At the r2SCAN meta-GGA level, the (100) surface of FePt4Ni4 [I4/mmm] (7.8 Å film) shows a work function of 4.71 eV. At the HSE06 hybrid DFT level, a (110) surface slab of NaBa2RuO6 (roughly 12 angstroms thick) shows a magnetic moment of 0.10 μB per atom. According to PET-OMat-S (machine-learned potential), the neutral zirconium vacancy (V_{Zr}) (next to 4 Au, 4 In and 4 Zr) in Zr3Au2In [P4/mmm, tetragonal] (24-site supercell, all Δμ = 0 relative to the elemental phases) has a formation energy E_f of 1.76 eV. At the r2SCAN meta-GGA level, CuBiMo2O8 [P1, triclinic] shows an a of 4.985 Å, a lattice constant b of 6.056 Å and a unit-cell parameter c of 6.143 Å. According to r2SCAN meta-GGA, MoW3Au8 [Imm2, orthorhombic] has an enthalpy of formation of 0.42 eV per atom. According to r2SCAN+SOC, LaCu2Al3 [P6/mmm, hexagonal] has a DOS within ~0.4 eV of EF of 0.287 states/eV per atom. At the r2SCAN meta-GGA level, ZrNb2MoB4 [C2/m, monoclinic] shows a DOS within ~0.4 eV of EF of 0.242 states/eV per atom. At the PET-MAD-S 1.6 (machine-learned potential) level, monoclinic Na3ScF6 shows an atomic volume of 12.9 A^3/atom. In the lab, Na3ScF6 (P21/c) shows a volume of 13.20 Å³/atom (diffraction). According to optB88-vdW, a (110) surface slab of YScIrZn (ca. 10 Å thick, outermost scandium exchanged for lutetium) has a DOS within ~0.2 eV of EF of 0.748 states/eV per atom. At the PET-OMat-S (machine-learned potential) level, Ti2Ru(100) [I4/mmm, tetragonal] (t_film = 4.6 Å) shows a surface energy σ of 2.52 J m⁻². According to HSE06 hybrid DFT, the (100) surface of Nb6Mo [C2/m] (10.2 Å film) has a calculated band-gap energy of 0.00 eV. According to rev-vdW-DF2, the neutral platinum vacancy (V_{Pt}) (4-fold site) in Ca2RhPt3Sn4 [P-4m2, tetragonal] (30-site supercell, all Δμ = 0 relative to the elemental phases) (remark: doubtful: it includes the strain energy of another functional's geometry) has a formation energy E_f of 0.52 eV.